DFT (PBEsol) predicts that orthorhombic Ta14TiW (space group Cmmm) has an atomic volume of 17.4 Å³ per atom.
r2SCAN meta-GGA gives orthorhombic S2TeY4 (space group Cmcm) an atomic volume of 24.7 Å³ per atom.
r2SCAN+U gives K2NiF4-type Ca2SiO4 (space group I4/mmm) an atomic volume of 10.6 Å³ per atom. When Ca2SiO4 (P21/c) is measured, the volume is 12.37 Å³/atom (diffraction).
r2SCAN meta-GGA predicts that cubic AsLi7N4 (space group P-43m) has an atomic volume of 9.0 Å³ per atom.
r2SCAN meta-GGA predicts that hexagonal AuBaPt (space group P-6m2) has an atomic volume of 27.2 Å³ per atom.
r2SCAN meta-GGA gives orthorhombic LuO3Y (space group Pnma) an atomic volume of 13.5 Å³ per atom.
r2SCAN meta-GGA predicts that triclinic IrLi2O3 (space group P-1) has an atomic volume of 8.9 Å³ per atom.
r2SCAN meta-GGA gives cubic B6Mn23 (space group Fm-3m) an atomic volume of 11.2 Å³ per atom.